crystal, symmetry, method, result, measured
LaIr₃Si₂, "P6/mmm, #191", DFT (r2SCAN), highest Γ-point phonon frequency without LO–TO splitting 427 cm-1; frequency of the lowest-lying optical mode 70 cm-1; frequency of La vibrating in phase with its periodic images 105 cm-1, -
TaH₂, "Fm3̄m, #225", DFT (r2SCAN), highest Γ-point phonon frequency without LO–TO splitting 1312 cm-1; frequency of the lowest-lying optical mode 1056 cm-1; frequency of H vibrating in phase with its periodic images 1188 cm-1, -
TlAsF₆, "R3̄, #148", r2SCAN+rVV10, highest Γ-point phonon frequency without LO–TO splitting 667 cm-1; Raman shift of the strongest line from 120 to 400 cm⁻¹ 363 cm-1; dS/dΩ of the strongest Raman line within 120–400 cm⁻¹ 15.3 10⁻⁹ per cm and steradian; combined scattering efficiency of all Raman peaks from 120 to 400 cm⁻¹ (longitudinal optical phonons omitted) 29.5 10⁻⁹ per cm and steradian; integrated intensity of the strongest Raman peak between 120 and 400 cm⁻¹ relative to the whole spectrum 7 %, -
LuIr₃Si₂, "P6/mmm, #191", DFT (r2SCAN), highest Γ-point phonon frequency without LO–TO splitting 473 cm-1; frequency of the lowest-lying optical mode 8 cm-1; frequency of Lu vibrating in phase with its periodic images 64 cm-1, -
Ag₂AlBS₄, "I4̄, #82", DFT (r2SCAN), highest Γ-point phonon frequency without LO–TO splitting 603 cm-1; frequency ω of the phonon with the highest infrared intensity 603 cm-1; strongest IR peak intensity normalized to the sum of all IR intensities 40 %; IIR of the most intense line 1276 km/mol per formula unit; total integrated infrared absorption intensity per unit volume 21.63 km/mol per Å³, -
CaRh2P2, I4/mmm, DFT (r2SCAN), highest Γ-point phonon frequency without LO–TO splitting 400 cm-1; frequency of the lowest-lying optical mode 90 cm-1; phonon ω_rms 224 cm-1, -
δ-TaN, Fm-3m, DFT (r2SCAN), highest Γ-point phonon frequency without LO–TO splitting 392 cm-1; frequency of the lowest-lying optical mode 392 cm-1; phonon ω_rms 277 cm-1, -
LaRh₃B₂, "P6/mmm, #191", DFT (r2SCAN), highest Γ-point phonon frequency without LO–TO splitting 549 cm-1; frequency of the lowest-lying optical mode 108 cm-1; frequency of La vibrating in phase with its periodic images 102 cm-1, -
Li₂RuSi, "P4/nmm, #129", DFT (r2SCAN), highest Γ-point phonon frequency without LO–TO splitting 465 cm-1; frequency of the lowest-lying optical mode 155 cm-1; phonon ω_rms 320 cm-1, -
SbBrF₂, "Pmn2₁, #31", r2SCAN+rVV10, highest Γ-point phonon frequency without LO–TO splitting 532 cm-1; Raman shift of the strongest line from 120 to 400 cm⁻¹ 229 cm-1; dS/dΩ of the strongest Raman line within 120–400 cm⁻¹ 471.5 10⁻⁹ per cm and steradian; combined scattering efficiency of all Raman peaks from 120 to 400 cm⁻¹ (longitudinal optical phonons omitted) 677.3 10⁻⁹ per cm and steradian; integrated intensity of the strongest Raman peak between 120 and 400 cm⁻¹ relative to the whole spectrum 29 %, -
RbClO₄, "I4₁/amd, #141", DFT (r2SCAN), highest Γ-point phonon frequency without LO–TO splitting 1149 cm-1, -
LiCl₃, "Pnma, #62", r2SCAN+rVV10, highest Γ-point phonon frequency without LO–TO splitting 477 cm-1, -
CaZrO3, R3c, DFT (r2SCAN), highest Γ-point phonon frequency without LO–TO splitting 769 cm-1; Raman shift of the strongest line from 120 to 400 cm⁻¹ 217 cm-1; dS/dΩ of the strongest Raman line within 120–400 cm⁻¹ 68.6 10⁻⁹ per cm and steradian; combined scattering efficiency of all Raman peaks from 120 to 400 cm⁻¹ (longitudinal optical phonons omitted) 246.3 10⁻⁹ per cm and steradian; integrated intensity of the strongest Raman peak between 120 and 400 cm⁻¹ relative to the whole spectrum 16 %, -
fergusonite LaNbO₄, -, DFT (r2SCAN), highest Γ-point phonon frequency without LO–TO splitting 803 cm-1; Raman shift of the strongest line from 700 to 1400 cm⁻¹ 803 cm-1; dS/dΩ of the strongest Raman line within 700–1400 cm⁻¹ 319.1 10⁻⁹ per cm and steradian; combined scattering efficiency of all Raman peaks from 700 to 1400 cm⁻¹ (longitudinal optical phonons omitted) 319.1 10⁻⁹ per cm and steradian; integrated intensity of the strongest Raman peak between 700 and 1400 cm⁻¹ relative to the whole spectrum 23 %, "highest zone-centre phonon 803 cm⁻¹ (at room temperature, by Raman spectroscopy, on a polycrystal)"
BaSrTi₂O₆, "R3m, #160", DFT (r2SCAN), highest Γ-point phonon frequency without LO–TO splitting 805 cm-1; Raman shift of the strongest line from 120 to 400 cm⁻¹ 248 cm-1; dS/dΩ of the strongest Raman line within 120–400 cm⁻¹ 3502.2 10⁻⁹ per cm and steradian; combined scattering efficiency of all Raman peaks from 120 to 400 cm⁻¹ (longitudinal optical phonons omitted) 6552.8 10⁻⁹ per cm and steradian; integrated intensity of the strongest Raman peak between 120 and 400 cm⁻¹ relative to the total above 50 cm⁻¹ (LO modes excluded) 42 %, -
Cs₂PdCl₄F, "Cmmm, #65", DFT (r2SCAN), highest Γ-point phonon frequency without LO–TO splitting 517 cm-1, -